Calculated properties

α-manganese(IV) fluoride
functional: r²SCAN+U
bulk modulus: 28 GPa

BaLu2S4 (space group Pnma), (100) surface
functional: r²SCAN
surface energy: 0.7 J/m²

rhombohedral BiFeO3 (space group R3c), (0001) surface
functional: r²SCAN+U
surface energy: 1.1 J/m²

Mn5Co2(10-14) surface (space group R-3m)
functional: r²SCAN
work function: 3.9 eV

ZrPtSn (space group F-43m)
functional: HSE06
calculated band gap: 1.3 eV

MgHg3S4 (space group P-43m)
functional: r²SCAN+rVV10
energy of formation: -0.6 eV per atom

Zn2Ge2AsP3 (space group C2)
functional: r²SCAN
energy of formation: -0.3 eV per atom

orthorhombic molybdenum nickel boride
functional: r²SCAN
shear modulus: 196 GPa
Young's modulus: 486 GPa

PdAu3 (space group I4/mmm), compare: elements
functional: LDA
volume in LDA: 15.89 Å³ per atom
formation energy in LDA: -0.084 eV per atom
observed: PdAu3 (alloy, Fm-3m): formation enthalpy = -32 kJ/mol (298 K, direct reaction calorimetry)

In2Ti2O7(010) surface (space group C2/m)
functional: r²SCAN
surface energy: 1.2 J/m²

lithiowodginite (LiTa3O8)
functional: r²SCAN
calculated least direct gap: 4.02 eV

FeSiB (space group Cmcm), (150) surface
functional: r²SCAN
surface energy: 0.9 J/m²

CaMgFe4 (space group F-43m), double counting: fixed, bands: pbesol, kelvin: 600
functional: PBEsol+DMFT at 600 K with a fixed double counting, paramagnetic
paramagnet's gap by DMFT: 0.0 eV
mass enhancement by DMFT: 4.42
electronic heat capacity coefficient γ by DMFT, per formula unit: 211.2 mJ/(mol K²)
paramagnet's largest lasting local moment along one axis by DMFT: 1.90 μB
largest instantaneous local moment along one axis by DMFT: 2.39 μB

pyrite-type MgSe2 (space group Pa-3)
functional: diffusion Monte Carlo on cohesion (with LDA's fixed nodes)
cohesive energy by diffusion Monte Carlo: 3.25 eV per atom

PdSe2I6 (space group P-1), (1-11) surface
functional: r²SCAN+rVV10
surface energy: 0.2 J/m²

CuZn2GaTe4 (space group I-42m)
functional: r²SCAN
electronic permittivity by r2SCAN: 9.43

Rb2LiVS4 (space group Fddd)
functional: r²SCANh
calculated least direct gap: 2.53 eV
density: 2.63 g/cm³
energy above competing phases: -21 meV/atom

La2SnSe(10-17) surface (space group R-3m)
functional: r²SCAN+rVV10
surface energy: 0.9 J/m²

Ag2ZrTeO6 (space group R3)
functional: AFQMC on cohesion (with the RPA's size correction)
cohesive energy by AFQMC: 4.64 eV per atom
share of the cohesive energy that comes from correlation: 47 %

anti-La2O3-type trimagnesium dinitride
functional: the RPA on formation and cohesion (on r²SCAN's orbitals)
formation energy by the RPA: -0.80 eV per atom
cohesive energy by the RPA: 3.53 eV per atom
observed: Mg3N2 (Ia-3): formation enthalpy = -461.1 kJ/mol (298 K), cohesive energy = 442.96 kcal/mol (enthalpy of atomisation at 298.15 K)

RbN2 (space group Immm)
functional: r²SCAN
net moment: 0.0 μB per atom

realgar (arsenic monosulfide), (011) surface
functional: r²SCAN+rVV10
surface energy: 0.2 J/m²

BiNi4O8 (space group R-3m)
functional: r²SCAN+DMFT at 600 K, paramagnetic
largest instantaneous local moment along one axis by DMFT: 1.82 μB
paramagnet's largest lasting local moment along one axis by DMFT: 1.75 μB
paramagnet's gap by DMFT: 0.0 eV

Co21In2B6 (space group Fm-3m), j: 1.2, double counting: fixed, bands: r2scan, kelvin: 600
functional: r²SCAN+DMFT at 600 K with J = 1.2 eV and a fixed double counting, paramagnetic
paramagnet's gap by DMFT: 0.0 eV
paramagnet's largest lasting local moment along one axis by DMFT: 0.95 μB
largest instantaneous local moment along one axis by DMFT: 1.73 μB

K2LiMnH6 (space group P-3m1)
functional: the RPA on a reaction (on r²SCAN's orbitals)
mean energy to give off all its H2 by the RPA: 0.80 eV per molecule

Mg7Hf(BO3)6 (space group R-3)
functional: r²SCAN
volume: 10 Å³ per atom

Mg2HgZnS4 (space group I-42m)
functional: r²SCAN+rVV10
density: 4.12 g/cm³
energy above competing phases: 46 meV/atom
cohesive energy: 3.40 eV/atom

K2NiO2 (space group I4/mmm)
functional: HSE06
volume: 20 Å³ per atom
observed: volume = 20.06 Å³/atom (diffraction)

alpha-silver gallate (space group R-3m)
functional: r²SCAN
energy of formation: -1.4 eV per atom

trinickel boride(210) surface (space group Pnma), NSP calculation
functional: r²SCAN
surface energy: 2.8 J/m²

HfZn (space group Pm-3m)
functional: ab initio molecular dynamics (r²SCAN, at a learned potential's melting point)
volume of the crystal at the calculated melting point, by ab initio dynamics: 18.43 Å³ per atom

CuPS (space group Pbcn)
functional: HSE06
calculated band gap: 1.6 eV